DFT results

Within PET-OMAD-S (machine-learned potential), HfAuAl (F-43m, #216) ((001) plane strained biaxially by +0.5%) is found to have a total energy per atom referenced to zero strain of 0.640 meV atom⁻¹ and an average in-plane stress (σxx + σyy)/2 (tensile > 0) of 1.047 GPa.
TlTeS (P1) (+2.25% biaxial strain in the (001) plane) was studied in r²SCAN, where its total energy per atom referenced to zero strain equals 2.041 meV atom⁻¹ and its average in-plane stress (σxx + σyy)/2 (tensile > 0) equals 0.442 GPa.
Within GGA-PBEsol, BeCd3S4 (P-43m, #215) is found to have a minimum optical phonon frequency ω_min at the Γ point (imaginary modes negative) of 55.36 cm⁻¹, a lattice thermal conductivity (κxx + κyy + κzz)/3 at room temperature of 7.817 W m⁻¹ K⁻¹ and an average lattice thermal conductivity of the isotopically pure crystal at room temperature of 8.096 W m⁻¹ K⁻¹.
Within GGA-PBEsol, Ba2ZnO2Br2 (C2/m, #12) is found to have a shear modulus (VRH average) of 17.81 GPa, a Young's modulus E in the Hill approximation of 46.27 GPa, a maximum phonon frequency at Γ (simulation cell) of 681.5 cm⁻¹, a ν_VRH of 0.299, a speed of sound (longitudinal, polycrystalline) of 3.443 km/s and an isotropic aggregate VS of 1.843 km/s.
Within r²SCAN, ordered Mg0.25Hg0.75Te (P-43m, #215) is found to have a shear modulus (VRH average) of 13.74 GPa, a Young's modulus E in the Hill approximation of 36.91 GPa, a maximum phonon frequency at Γ (simulation cell) of 243.5 cm⁻¹, a HgTe–MgTe mixing energy (F-43m endmembers as reference) of 12.02 meV atom⁻¹, a ν_VRH of 0.344 and a speed of sound (longitudinal, polycrystalline) of 2.929 km/s.
ordered Hf0.75Zr0.25B (Cm, #8) was studied in optB86b-vdW (remark: doubtful: it includes the strain energy of another functional's geometry), where its ΔHf equals -0.7 eV/atom.
Within r²SCAN, MgAl3O (Pm-3m, #221) is found to have a minimum optical phonon frequency ω_min at the Γ point (imaginary modes negative) of -330.8 cm⁻¹.
Within GGA-PBEsol, NaCaLaF6 (P3, #143) ((0001) plane strained biaxially by -1%) is found to have a total (electronic + ionic) dielectric constant of 10.
Ir7In (Fm-3m, #225) was studied in PET-MAD-S 1.6 (machine-learned potential), where its average volume per atom equals 15 Å³/atom.
Within PBEsol+D3(BJ), Sr2GeO4 (Ama2, #40) is found to have a total energy with respect to the P21/c structure of 57.45 meV atom⁻¹.
Within GGA-PBEsol, Ta6O (C2/m, #12) ((001) plane strained biaxially by +2.4%) is found to have a mean density of states in a window of roughly ±0.2 eV centred on EF of 0.507 states/eV per atom, a total energy per atom referenced to zero strain of 18.21 meV atom⁻¹ and an average in-plane stress (σxx + σyy)/2 (tensile > 0) of 7.500 GPa.
Within HSE, CaAuCuSi2 (I-4m2, #119) is found to have a B0 of 98 GPa.
Within HSE, Ag2GaBO4 (I-4, #82) ((001) plane strained biaxially by -0.75%) is found to have a lattice strain perpendicular to the (001) planes of 1.163 %.
Within rVV10, CuF2 (Cmce, #64) is found to have a magnetic moment per atom of 0.3 μB per atom.
Ba2CaO3 (C2/c, #15) was studied in r²SCAN, where its lattice parameter along the a axis equals 6.363 Å, its unit cell dimension b equals 11.86 Å, its cell length c equals 12.97 Å, its D_calc equals 4.939 g cm⁻³, its avg. NN distance rNN equals 2.321 Å and its lattice parameter β (conventional cell) equals 94.81 °.
Re2CoSn3 (Cmmm) was studied in HSE (remark: doubtful: the cells may be in different spin or electronic states, so their differences needn't come from the stated change), where its mean density of states in a window of roughly ±0.2 eV centred on EF equals 0.369 states/eV per atom.
Within GGA-PBEsol, PtCuS2 (Pmna, #53) is found to have a B0 of 109 GPa.
Within r²SCAN, ordered Hf0.75Ti0.25Ir (Imm2, #44) is found to have a ΔHf of -1.0 eV/atom.
Mg3Co2Cu (Cmmm, #65) was studied in PET-OMat-S (machine-learned potential), where its shear modulus (VRH average) equals 44.02 GPa, its Young's modulus E in the Hill approximation equals 112.5 GPa, its ν_VRH equals 0.277, its speed of sound (longitudinal, polycrystalline) equals 5.392 km/s, its isotropic aggregate VS equals 2.993 km/s and its Debye temperature from elastic constants equals 408.7 K.
Within HSE, Ru2CuAl (P4mm, #99) is found to have an average volume per atom of 13 Å³/atom.
Within MACE-MPA-0 (machine-learned potential), LaScNi2Ga2 (P-3m1, #164) is found to have a ΔHf of -0.6 eV/atom.
Ti4AuAsC2 (P-6m2, #187) was studied in HSE, where its mean density of states in a window of roughly ±0.2 eV centred on EF equals 0.530 states/eV per atom.
ordered AuAlS0.5Se1.5 (C2, #5) was studied in r²SCAN, where its minimum optical phonon frequency ω_min at the Γ point (imaginary modes negative) equals 41.68 cm⁻¹, its mean clamped-ion dielectric constant equals 6.713 and its mean long-wavelength refractive index equals 2.591.
Within BLYP, Rb2PbZnF6 (Fm-3m, #225) (5 GPa) is found to have an average volume per atom of 17 Å³/atom.
SrBi2O4 (C2/m, #12) ((100) plane strained biaxially by +1.5%) was studied in HSE06+D3(BJ), where its average volume per atom equals 18 Å³/atom.
rock-salt SnAs (Fm-3m, #225) (3 GPa) was studied in GGA-PBEsol, where its mean density of states in a window of roughly ±0.2 eV centred on EF equals 0.301 states/eV per atom, its mean carrier speed at the Fermi energy equals 15.49 10⁵ m/s, its shear modulus (VRH average) equals 38.09 GPa, its Young's modulus E in the Hill approximation equals 99.85 GPa, its elastic tensor component C11 equals 192.6 GPa and its elastic tensor component C12 equals 35.56 GPa.
Within r2SCAN+SOC, Li2Ga (Cmcm, #63) is found to have a mean density of states in a window of roughly ±0.2 eV centred on EF of 0.213 states/eV per atom.
ordered AgAlS1.5Te0.5 (C2, #5) was studied in r²SCAN, where its average volume per atom equals 23 Å³/atom.
BaCdPH (P63mc, #186) was studied in GGA-PBEsol, where its average volume per atom equals 22 Å³/atom.
Within HSE, MgAgS2O6 (C2/m, #12) is found to have a calculated band gap of 0.0 eV.
Zr2NiPb (P21/m) was studied in BLYP, where its mean density of states in a window of roughly ±0.2 eV centred on EF equals 1.107 states/eV per atom.
Within MACE-MPA-0 (machine-learned potential), ω-Nb (P6/mmm, #191) is found to have an average volume per atom of 19 Å³/atom. Measurements on Nb (Im-3m) find a volume of 17.98 Å³/atom (diffraction).